When Bi2Ga4O9 in Pbam is calculated with DFT-r2SCAN, the mass density is 7.14 g/cm³, the E_compound − E_competing phases is -21 meV atom⁻¹ and the energy of cohesion is 4.61 eV/atom. When TiLiO₂ in C2 is calculated with DFT-r2SCAN, the E_f is -2.86 eV/atom. We ran DFT-r2SCAN on FeS in I-4m2 and found that its net magnetization is 0.00 Bohr magnetons per atom. When ZrOTe in P2₁3 is calculated with DFT-HSE06, the theoretical bandgap is 1.95 eV. When EuCsI₂Br in P4/mbm is calculated with r2SCAN+rVV10 (remark: the magnetic order is undecided), the net magnetization is 1.40 Bohr magnetons per atom. We ran DFT-r2SCAN on PtRb₂C₂ in P-3m1 and found that its mass density is 4.93 g/cm³ and its energy of cohesion is 4.64 eV/atom. When NiLa2O4 (Cmce) is measured, the optical gap is 4.0 eV (for charge-transfer excitations, at an unstated temperature). We ran PBEsol+DMFT at 600 K, paramagnetic on LTO NiLa₂O₄ (double counting: following, kelvin: 600) and found that its energy gap from paramagnetic DMFT is 1.9 eV, its largest long-lived local moment along one axis in paramagnetic DMFT is 1.8 Bohr magnetons and its largest equal-time local moment along one axis in DMFT is 1.89 Bohr magnetons. In the lab, MoO2Cl2 (phase not stated) shows a density of 3.31 g/cm³ (290 K). We ran DFT-PBE on MoO₂Cl₂ in C2/m and found that its mass density is 2.70 g/cm³ and its energy of cohesion is 4.59 eV/atom. We ran DFT-r2SCAN on B1 ScN and found that its net magnetization is 0.00 Bohr magnetons per atom. When ordered Cs₀.₅Rb₀.₅Cl in R-3m is calculated with DD-r2SCANH with spin-orbit coupling, the theoretical bandgap is 8.51 eV. When Hf2FeP2 in P-3m1 is calculated with r2SCAN+rVV10, the net magnetization is 0.00 Bohr magnetons per atom. We ran r2SCAN+rVV10 on VLiBr₃ in R32 and found that its E_f is -1.43 eV/atom. We ran DFT-PBE on Ni₃Y₂B₆ in Cmmm and found that its mass density is 5.97 g/cm³, its E_compound − E_competing phases is 5 meV atom⁻¹, its energy of cohesion is 6.04 eV/atom and its Fermi-level density of states is 0.47 per eV per atom. We ran DFT-r2SCAN on RhK₂F₄ in I4/mmm and found that its E_f is -2.33 eV/atom. We ran DFT-r2SCAN on rock-salt SnP in Fm-3m and found that its net magnetization is 0.00 Bohr magnetons per atom. When LaYFe2I in P3m1 is calculated with DFT-PBE, the net magnetization is 0.40 Bohr magnetons per atom. We ran DFT-r2SCAN on Co₄Fe₃Ge in P4/mmm and found that its net magnetization is 1.97 Bohr magnetons per atom. When FeMnSr₂O₆ in Fm-3m is calculated with r2SCAN+U, the net magnetization is 0.76 Bohr magnetons per atom. When NbUCsO₆ in P2₁/c is calculated with r2SCAN+rVV10, the net magnetization is 0.00 Bohr magnetons per atom. Experimentally, IrSn4 (I41/acd) has a volume of 22.66 Å³/atom (diffraction). When IrSn4 in I41/acd is calculated with DFT-r2SCAN, the average volume per atom is 23.2 Å3/atom. In experiments on NbC (face-centred cubic, Fm-3m), the formation enthalpy is -140.6 kJ/mol, or -0.7286 eV/atom. We ran DFT-r2SCAN on NbC in P-6m2 and found that its E_f is -0.20 eV/atom. We ran r2SCAN+rVV10 on Eu₂SiSe₄ in P2₁/m and found that its E_f is -1.56 eV/atom. We ran DFT-r2SCAN on GaLiH₄ in C222₁ and found that its average volume per atom is 13.0 Å3/atom. Experimentally, HgO (Pnma) has a band gap of 1.9 eV (montroydite). When montroydite (HgO) is calculated with DFT-HSE06, the theoretical bandgap is 2.39 eV.